- AuSn, (10-10) film, about 8 Å thick, with Ag for the outermost Sn: GGA-PBEsol work function Φ 4.55 eV
- Rb5Ca2As3 (I4/mmm, no. 139): r²SCAN bulk modulus B_0 21 GPa
- LaYAl2O6 (P4/mmm, no. 123): SevenNet-0 (machine-learned potential) atomic volume 10.7 Å3/atom
- Nb2RuPt(1 1 0) (P4/mmm, no. 123), d_slab = 8.1 Å: GGA-PBEsol density of states within about 0.2 eV of the Fermi energy 0.994 states/eV per atom
- orthorhombic lanthanum tantalate(0 1 0), d_slab = 7.5 Å: vdW-DF-C09 E_vac − E_VBM 6.30 eV
- Cs3Sn2PbI9 (P-3m1, no. 164): BLYP+D3 harmonic mean of the directional hole effective masses 0.079 m_e
- In3Al2GaSe6, two-dimensional (2D) nanosheet: HSE06@PBE (remark: doubtful) electron affinity (EA) 4.23 eV
- CSi3 (R-3m): vdW-DF-cx (remark: doubtful) density of states within about 0.4 eV of the Fermi energy 0.172 states/eV per atom
- RbNaBeF4 (P63, no. 173): PET-MAD-S 1.6 (machine-learned potential) atomic volume 16.1 Å3/atom
- NbSiC2 (P63mc, no. 186), neutral Nb-site vacancy (V_Nb), pure-element reservoirs, 32-atom supercell: GGA-PBE (remark: doubtful: it includes the strain energy of another functional's geometry) ΔE_f 2.96 eV
- In3GaP4 (Amm2), neutral P vacancy (next to 1 Ga and 3 In), 32-atom cell, from the pure elements: GGA-PBE (remark: doubtful: it includes the strain energy of another functional's geometry) ΔE_f 2.18 eV
- ordered CdS0.5Se0.5 (R3m, no. 160): GGA-PBE ΔH_f -0.64 eV atom⁻¹
- MoPt(1 0 0) (Pmma, no. 51), d_slab = 6.8 Å: GGA-PBEsol density of states within about 0.2 eV of the Fermi energy 1.200 states/eV per atom
- Ge3Sn2SiN8 (Pm): r²SCAN atomic volume 13.3 Å3/atom
- lanthanum scandate (LaScO3) (R-3c, no. 167): optB88-vdW ΔH_f -3.90 eV atom⁻¹
- GaAlO3(11-20) (R-3, no. 148), d_slab = 9.9 Å: GGA-PBE electron affinity (EA) 4.87 eV
- Sb6STe8 (C2/m, no. 12): PET-OMat-S+D3(BJ) (machine-learned potential) (remark: without LO-TO splitting) highest-frequency Γ mode without LO–TO splitting 170 cm⁻¹
- rock-salt lutetium bismuthide (Fm-3m, no. 225): GGA-PBEsol density of states within about 0.2 eV of the Fermi energy 0.153 states/eV per atom, ⟨v_F⟩ 7.530 10⁵ m/s
- In2GaAlN4 (I-4, no. 82), Hg substitutional on Ga (Hg_Ga), 1 of 4 replaced: DFT-LDA (remark: doubtful) total spin magnetic moment of the cell 0.000 Bohr magnetons, highest spin magnetic moment among all atomic sites 0.000 Bohr magnetons
- WC-type molybdenum phosphide(11-20), d_slab = 9.7 Å: GGA-PBE mean NN distance 2.426 Å, separation of the film's two opposite outermost atomic planes 8.396 Å, smallest interatomic separation 2.376 Å
- rhombohedral potassium niobium oxide (R3m, no. 160): PBE0@PBE theoretical widest band gap in the vicinity of the Fermi level 4.963 eV, theoretical highest occupied to lowest unoccupied eigenvalue gap 4.963 eV
- MgPb(1 0 0) (Pmma, no. 51), d_slab = 13.3 Å: GGA-PBEsol (remark: doubtful: the k-mesh, or the interpolation on it, may be too coarse) density of states within about 0.2 eV of the Fermi energy 0.412 states/eV per atom
- manganese chloride (MnCl2) (C2/m, no. 12), O substitutional on Cl (O_Cl), 1 of 24 replaced: r²SCAN+rVV10 total spin magnetic moment of the cell 1 Bohr magnetons, highest spin magnetic moment among all atomic sites 4.445 Bohr magnetons
- DyLuZn17 (R3m, no. 160): GGA-PBEsol atomic volume 15.1 Å3/atom
- Li4H8O4Br3Cl (Pm, no. 6): SevenNet-0 (machine-learned potential) transverse acoustic velocity v_T in polycrystalline form 2.197 km/s, θ_D^el 312.3 K
- MgSiO3 (R3c), (11-20) surface, 7.3 Å film: GGA-PBEsol theoretical band gap E_g 3.66 eV [experiment: bulk MgSiO3 (enstatite, Pbca): band gap 8.8 eV (300 K, normal-incidence specular reflectance)]
- LiGaS2 (I-42d): SevenNet-0 (machine-learned potential) atomic volume 20.5 Å3/atom [experiment: LiGaS2 (Pna21): volume 20.01 Å³/atom (diffraction)]
- Nb2CN(0 0 1) (Pmmn, no. 59), d_slab = 18.8 Å: GGA-PBE (remark: doubtful: it includes the strain energy of another functional's geometry) specific surface energy 1.94 J m-2
- LiIn(1 1 0) (Pm-3m, no. 221), d_slab = 9.4 Å: DFT-LDA (remark: doubtful) density of states within about 0.2 eV of the Fermi energy 0.289 states/eV per atom
- In3GaSb2P2 (Cmm2, no. 35): PET-MAD-S 1.6 (machine-learned potential) atomic volume 28.6 Å3/atom
- RbAuIBr2 (P-1, no. 2): MS2 (remark: doubtful: the gap is so narrow that the bands may be inverted) harmonic mean of the directional hole effective masses 0.159 m_e
- Ge4Si3C (P3m1): GGA-PBEsol density of states within about 0.4 eV of the Fermi energy 0.133 states/eV per atom